First-principles data

Crystal  Symmetry  System  measured  Theory  Remark  Result
K6ZnTe4  P63mc  -  -  GGA-PBE  -  harmonic average of the effective mass of holes over crystal directions 0.804 m0
Ag4Ga4SSe7  Pm  on the lattice of In4Ga4SSe7  -  PBEsol+D3(BJ)  -  density of electronic states g(E) within roughly 0.4 eV on either side of the Fermi level 0.287 states/eV per atom
CdPb3O4  -  2D form, under an in-plane biaxial strain of +2.4%  -  DFT-LDA  -  energy difference ΔE with respect to the unstrained lattice 7.106 meV per atom; average in-plane stress (tensile positive) 2.405 N/m
Mn3Ni3Ge2  R-3m  -  -  r2SCAN+rVV10  doubtful: it includes the strain energy of another functional's geometry  formation energy per atom -0.09 eV atom⁻¹
Pb5HgS6  P-6m2  -  -  GGA-PBEsol  -  volume 30.2 Å³/atom
BaSrMn2O6  P-6m2  FM  -  r²SCAN  -  lattice parameter along the a axis 5.588 Å; lattice parameter c 4.860 Å; density 5.442 g/cm^3; average distance from each atom to its closest neighbor 2.081 Å
Ta3VC4  Pm-3m  -  -  GGA-PBEsol  -  volume 10.6 Å³/atom
2H-copper scandium oxide  -  -  volume = 12.78 Å³/atom (200 K, diffraction)  GGA-PBE  -  volume 13.1 Å³/atom
SrNi2GaSi  I4mm  -  -  PET-OMat-S (machine-learned potential)  -  softest optical mode frequency at q = 0 (negative if unstable) 70.98 1/cm
RhNiAl2  P4/mmm  under uniaxial strain of +2.4% in the [001] direction  -  GGA-PBE  -  density of electronic states g(E) within roughly 0.2 eV on either side of the Fermi level 0.419 states/eV per atom; mean magnitude of the group velocity on the Fermi surface 4.758 10⁵ m/s; energy difference ΔE with respect to the unstrained lattice 2.400 meV per atom; uniaxial stress σ (positive in tension) 2.443 GPa
trigonal LN  -  under biaxial strain of +3% in the (0001) plane  unstrained LiNbO3 (R3c): smallest direct gap = 3.8 eV (single crystal, optical absorption)  HSE06@PBE  -  computed Eg^dir 5.395 eV
CaScSi  P4/nmm  -  -  GGA-PBEsol  -  formation energy per atom -0.53 eV atom⁻¹
Ag2SnBr6  Fm-3m  -  -  HSE06@PBE  -  computed Eg^dir 1.815 eV
BaSrHf2O6  P4/mmm  -  -  GGA-PBE  -  volume 14.5 Å³/atom
Ca2Sc2CAs2  P-6m2  under uniaxial strain of +3.6% in the [0001] direction  -  PET-MAD-S 1.6 (machine-learned potential)  -  volume 23.8 Å³/atom
Fe5CuSe6  R-3  -  -  PW91  -  density of electronic states g(E) within roughly 0.4 eV on either side of the Fermi level 0.962 states/eV per atom; spin polarization around the Fermi energy -35.29 %; highest spin moment of any atom 2.614 μ_B
BaSrTi2O6  Fm-3m  -1.5% uniaxial strain along [111]  Ba0.5Sr0.5TiO3 (alloy, Pm-3m): optical gap = 3.05 eV (film, spin-coated at 5500 rpm on Si, annealed at 850 C, Tauc plot from reflectance)  GGA-PBEsol  -  computed electronic band gap 1.76 eV
ZrS2  -  sheet  -  HSE  -  E_vac − E_CBM 4.97 eV
CsCl-type indium monoselenide  -  -  InSe (phase not stated): formation enthalpy = -118 kJ/mol (298.15 K)  GGA-PBE  -  formation energy per atom -0.20 eV atom⁻¹
Mg2SnSiN4  I-4  -  -  GGA-PBEsol  -  lattice parameter along the a axis 4.711 Å; lattice parameter c 8.798 Å; density 4.277 g/cm^3; average distance from each atom to its closest neighbor 1.885 Å; d_min(Mg–first shell) 2.074 Å; longest Mg–X distance (X = first-shell neighbor) 2.115 Å
NiAu  C2/m  under biaxial strain of -2% in the (100) plane  -  GGA-PBEsol  -  volume 13.4 Å³/atom
GeSi5  P3m1  under 4 GPa  -  DFT-LDA  without LO-TO splitting  top zone-centre optical mode 531 1/cm
TiVMoC2  R3m  -  -  PET-OMAD-S (machine-learned potential)  -  elastic stiffness constant C44 73.05 GPa; polycrystalline Poisson's ratio ν (Hill average) 0.305; polycrystalline longitudinal elastic wave velocity vl 7.403 km s⁻¹; vt (polycrystal) 3.922 km s⁻¹; Debye temperature (elastic) 588.8 K
NaSnP  P6_3mc  -  -  PET-MAD-S 1.6 (machine-learned potential)  without LO-TO splitting  top zone-centre optical mode 330 1/cm